Calculated properties

At the HSE06 hybrid DFT level, Cs3(OH)3·2H2O (Cm) shows a calculated minimum direct band gap of 6.01 eV.
According to HSE06 hybrid DFT, Ra2OSe (P4/nmm) has a calculated minimum direct band gap of 2.92 eV.
At the HSE06 hybrid DFT level, LuBiO2Cl2 (P4mm) shows a calculated minimum direct band gap of 4.11 eV.
At the HSE06 hybrid DFT level, BaHfCl6 (P63/m) shows a calculated minimum direct band gap of 5.41 eV.
At the r2SCAN+U level, CoVO4 (I4_1md) shows a calculated minimum direct band gap of 1.37 eV.
At the HSE06 hybrid DFT level, Zr2CO2 (R-3m) shows a calculated minimum direct band gap of 2.71 eV.
According to r2SCANh, LuCu2ScO4 (P-3m1) has a calculated minimum direct band gap of 3.53 eV and a crystallographic density D_x of 6.29 g/cm3.
According to DFT (PBE), CsTaN2 (Pnma) has a calculated minimum direct band gap of 2.11 eV. When CsTaN2 (Fd-3m) is measured, the band gap is 2.2 eV (powder, diffuse reflectance).
According to HSE06 hybrid DFT, ordered K1.5Na0.5O (P4/nmm) has a calculated minimum direct band gap of 3.24 eV, a crystallographic density D_x of 2.42 g/cm3 and an energy relative to the most stable decomposition products of 38 meV atom⁻¹.
According to HSE06 hybrid DFT, Na4SeS (P4/mmm) has a calculated minimum direct band gap of 3.20 eV.
At the HSE06 hybrid DFT level, MgZn2BeTe4 (Pmn21) shows a calculated minimum direct band gap of 2.71 eV.
At the r2SCAN0 level, Si2O3(SO4) (C2) shows a calculated minimum direct band gap of 8.89 eV, a crystallographic density D_x of 2.29 g/cm3 and an energy relative to the most stable decomposition products of -28 meV atom⁻¹.